Simulation summary

[r2SCAN] rhombohedral CrGeTe3 in R-3, rhombohedral: magnetic moment = 0.60 μB/atom [experiment: saturation moment per atom 0.6 μB (layered van der Waals honeycomb, single crystal, 2 K, isothermal magnetization)]
[PBEsol] cubic Co3Fe in Pm-3m, cubic: magnetic moment = 1.78 μB/atom
[BLYP] orthorhombic CoNiPt2(110) slab in Pmmm, orthorhombic, 6.4 Å film: magnetic moment = 0.86 μB/atom
[PBE] GeMgMn, film with its surfaces parallel to the (001) planes, about 13 Å thick, with Cd for the outermost Mg: magnetic moment = 0.69 μB/atom
[PBE] L11 CuNi(11-20) slab in R-3m, rhombohedral, 3.8 Å film: magnetic moment = 0.29 μB/atom
[PBE] orthorhombic Fe5Ni4Pt in Pmmm, orthorhombic: magnetic moment = 1.63 μB/atom
[PBE] MnAu2 in I4/mmm: magnetic moment = 1.34 μB/atom [experiment: saturation moment per atom 1.16 μB (in a saturating field, field-induced ferromagnetic state, above 20 kOe)]
[PBEsol] L10 FePt(110) slab in P4/mmm, tetragonal, 9.5 Å film: magnetic moment = 1.67 μB/atom